crystal & space group & case & method & result & lab value \\
\hline
willemite-II Si3N4 & - & +2.25% [001]/[110] shear strain & non-SCC DFTB (tight binding) & E_strain 2.805 meV atom⁻¹; shear component of the stress tensor 4.202 GPa & - \\
InSb & - & - & PET-OMAD-S (machine-learned potential) & volume per atom 34.6 Å³ per atom & volume 34.12 Å³/atom (diffraction) \\
MgZnF4 & Cmmm, orthorhombic & -0.75% equibiaxial strain in (001) & revPBE & theoretical smallest valence-to-conduction band gap at the same k-point 4.934 eV & - \\
CaTiO3 & P4mm & - & HSE06 & theoretical band gap 3.87 eV & CaTiO3 (perovskite, Pnma): band gap 3.5 eV (approximate) \\